First-principles data

* cubic Mg3Sb2P4 [P-43m], biaxially strained by +3.6% in the (001) plane: r²SCAN average DOS within approximately ±0.2 eV of the Fermi level 0.189 states/eV per atom, average in-plane stress (σ_xx + σ_yy)/2 (tensile > 0) 2.324 GPa
* tetragonal TaPb2ScO6 [P4/mmm], Pmmm prior to relaxation: WC ΔE (vs. P4/mmm phase) 0.00 meV per atom
* wurtzite GaSb [P63mc]: SCAN average volume per atom 29 Å^3/atom
* rhombohedral TiHf4C2N3 [R3m], -1.5% [0001] uniaxial strain: rSCAN average DOS within approximately ±0.2 eV of the Fermi level 0.241 states/eV per atom
* Rb2SiF6 [Fm-3m], +0.5% uniaxial strain along [111]: PBEsol low-frequency dielectric constant 5
* tetragonal Hf2MgCaP4 [P4/mmm]: PBE K_0 98 GPa
* MgScGaO4 [R3m], +1.6% biaxial strain in the (0001) plane: LDA hole effective mass m_h* harmonically averaged over directions 1.361 m_0
* w-BN [P63mc], -1% uniaxial strain along [11-20]: PET-OMAD-S (machine-learned potential) average volume per atom 6 Å^3/atom [experiment: unstrained BN (F-43m): volume 5.91 Å³/atom (diffraction)]
* LaScAl2O6 [R32]: PBE lowest zone-centre optic mode frequency (negative when imaginary) -201.9 cm^-1
* Mn2CoAuGe2 [P-6m2]: MACE-MPA-0 (machine-learned potential) (remark: not the ground state) polycrystalline shear modulus in the Voigt-Reuss-Hill approximation 30.47 GPa, VRH Young's modulus 84.22 GPa, single-crystal elastic constant C11 200.3 GPa, single-crystal elastic constant C12 147.8 GPa, single-crystal elastic constant C13 66.01 GPa, single-crystal elastic constant C33 151.8 GPa
* L10 CoPt [P4/mmm]: PBEsol (remark: without LO-TO splitting) highest-frequency Γ mode without LO–TO splitting 224 cm^-1
* tetragonal TiTaCN [P4/mmm]: PBE average DOS within approximately ±0.2 eV of the Fermi level 0.352 states/eV per atom, Fermi-surface average of v_F 7.851 10⁵ m/s